When LiMg₂Pt (Fm3̄m) (under biaxial strain of -0.5% in the (001) plane) is calculated with DFT (PBEsol), the volume is 16.1 Å³/atom.
We ran GFN1-xTB (tight binding) on Ga3AlN4 (Pm) (Pm order with 33% unlike pairs) and found that its volume is 12.8 Å³/atom.
When BeV₂Zn₃ (P6₃/mmc) is calculated with DFT (PBE), the volume is 12.9 Å³/atom.
We ran DFT (PBEsol) on Mg2Zn3O5 (Imm2) (-1% uniaxial strain along [100]) and found that its volume is 11.8 Å³/atom.
We ran DFT (PBEsol) on Ge₂Si₂Ti₃V (Pm) (under biaxial strain of +2.4% in the (010) plane) and found that its volume is 15.1 Å³/atom.
We ran GFN1-xTB (tight binding) on WMoSe4 (P-6m2) (-0.8% biaxial strain in the (0001) plane) and found that its volume is 19.1 Å³/atom.
We ran DFT (PBEsol) on NaCl-type SrTe and found that its volume is 36.2 Å³/atom.
When AgGeLa₃S₇ (P6₃) (under biaxial strain of -1% in the (0001) plane) is calculated with DFT (PBE), the volume is 23.2 Å³/atom.
When ordered Si₀.₅Ge₀.₅ (P6̄m2) (under biaxial strain of -0.8% in the (0001) plane) is calculated with Tersoff (force field), the volume is 21.0 Å³/atom.
We ran MACE-MPA-0+D3(BJ) (machine-learned potential) on LaAlO3 (Imma) (+1.2% biaxial strain in the (001) plane) and found that its volume is 11.1 Å³/atom. Experiment gives unstrained LaAlO3 (Pm-3m) a volume of 11.11 Å³/atom (diffraction).
When ZrTaC2 (R-3m) is calculated with MACE-MPA-0 (machine-learned potential), the volume is 12.0 Å³/atom.
When ordered Mg₀.₅Zn₀.₅O (R3̄m) (uniaxial [0001] strain of -2%) is calculated with rigid-ion Morse (force field), the volume is 9.2 Å³/atom.
We ran DFT (PBEsol) on GeSb₂Se₄ (R3̄m) and found that its volume is 23.5 Å³/atom.
When W (Im3̄m) is calculated with PET-MAD-S 1.6 (machine-learned potential), the volume is 15.9 Å³/atom. As measured, it has a volume of 15.85 Å³/atom (298 K, diffraction).
We ran PW91 on CuRu (Pm3̄m) (P = 12 GPa) and found that its volume is 12.3 Å³/atom.
We ran DFT (PBE) on AlSc2N3 (Immm) (at 6 GPa) and found that its volume is 10.3 Å³/atom.
We ran SCAN on GeSi₂ (I4̄m2) (under biaxial strain of +1% in the (001) plane) and found that its volume is 21.1 Å³/atom.
We ran PET-OMat-S (machine-learned potential) on Al₃Cu₂ (P3̄m1) (under biaxial strain of -0.8% in the (0001) plane) and found that its volume is 14.7 Å³/atom.
When BePbSSe (P3m1) is calculated with PET-OMAD-S (machine-learned potential), the volume is 23.9 Å³/atom.
We ran SevenNet-l3i5 (machine-learned potential) on InN₄Y₃ (R3̄m) (uniaxial [0001] strain of -0.8%) and found that its volume is 14.3 Å³/atom.
When InPbPt₅ (P4/mmm) is calculated with DFT (r2SCAN), the volume is 18.1 Å³/atom.
When FeNiO₂ (Imma) is calculated with PET-OMat-S (machine-learned potential), the volume is 10.0 Å³/atom.
When GaO₆Sr₂V (Fm3̄m) is calculated with DFT (PBE), the volume is 11.7 Å³/atom.
We ran optB86b-vdW on CTa (P6₃/mmc) and found that its volume is 13.1 Å³/atom. As measured, CTa (Fm-3m) has a volume of 11.04 Å³/atom (diffraction).
We ran SevenNet-l3i5 (machine-learned potential) on FeLa₂MnO₆ (P4/mmm) and found that its volume is 12.3 Å³/atom.
We ran MACE-MPA-0 (machine-learned potential) on CCu₂N₂ (I4/mmm) and found that its volume is 12.3 Å³/atom.
We ran DFT (PBEsol) on YAlSe3 (R32) and found that its volume is 24.2 Å³/atom.
When Ba₂Si (Pnma) is calculated with DFT (PBEsol), the volume is 36.9 Å³/atom.
When paratellurite (O₂Te) is calculated with DFT (PBEsol), the volume is 14.4 Å³/atom. In the lab, it shows a volume of 14.70 Å³/atom (diffraction).
We ran DFT (PBE) on Cl₆Cs₄Zn (Im3̄m) and found that its volume is 44.0 Å³/atom.
We ran DFT (PBE) on ordered W₀.₅Mo₀.₅N (Imm2) and found that its volume is 10.2 Å³/atom.
When face-centered cubic Au is calculated with PW91, the volume is 18.2 Å³/atom. Measurements on it find a volume of 16.88 Å³/atom (293 K, diffraction).